Calculated properties

Crystal, Space group, Theory, Mean atomic volume [A^3/atom], measured
GaAlP2, "P3m1, no. 156", PET-MAD-S 1.6 (machine-learned potential), 20.4, -
4H-Cu, P63/mmc, DFT-PBE, 12.0, Cu (Fm-3m): volume = 11.58 Å³/atom (diffraction)
RuNiSi2, "Pmn21, no. 31", DFT-r2SCAN, 12.7, -
HgZnSSe, P3m1, Stillinger-Weber (force field), 23.8, -
Al2PSb, "Cm, no. 8", DFT-PBE, 25.1, -
LaPd2Si2, "I4/mmm, no. 139", DFT-PBE, 18.5, -
NbMoSn2S5Se3, "Cm, no. 8", rev-vdW-DF2, 23.0, -
K3AuO, "Pm-3m, no. 221", DFT (LDA), 26.0, volume = 28.78 Å³/atom (diffraction)
MgCdZn2S4, P3m1, DFT-PBEsol, 21.3, -
matlockite-type SrFCl, -, PBE+D3, 20.0, volume = 19.74 Å³/atom (diffraction)
Al3GaP4, "P-43m, no. 215", GFN1-xTB (tight binding), 21.7, -
AlFe, Pm-3m, MEAM (force field), 12.4, volume = 12.32 Å³/atom (diffraction)
SnSi2O6, "C2, no. 5", SevenNet-l3i5 (machine-learned potential), 14.8, -
Co3Cu2, "Immm, no. 71", MEAM (force field), 11.5, -
CuPt-ordered InGaP2, R3m, DFT-PBE, 23.6, -
HgZnSeTe, "P3m1, no. 156", PBE+D3(BJ), 29.3, -
ZnCdS2, "Cm, no. 8", PET-OMat-S (machine-learned potential), 23.0, -
Na2SnO3, "C2/c, no. 15", DFT-PBEsol, 12.1, -
GaIn3N4, "Cm, no. 8", DFT-PBE, 15.0, -
Zn4Sn4SbP7, "P1, no. 1", DFT-PBEsol, 23.3, -
AuCl, "I41/amd, no. 141", DFT (LDA), 22.8, -
Si, "C2/m, no. 12", DFT-PBE, 21.2, "Si (Fd-3m): volume = 20.02 Å³/atom (300 K, diffraction)"
3R-AgInO2, -, SevenNet-0 (machine-learned potential), 15.4, volume = 14.63 Å³/atom (diffraction)
SnSb2Te4, "R-3m, no. 166", DFT (LDA), 31.2, volume = 31.94 Å³/atom (diffraction)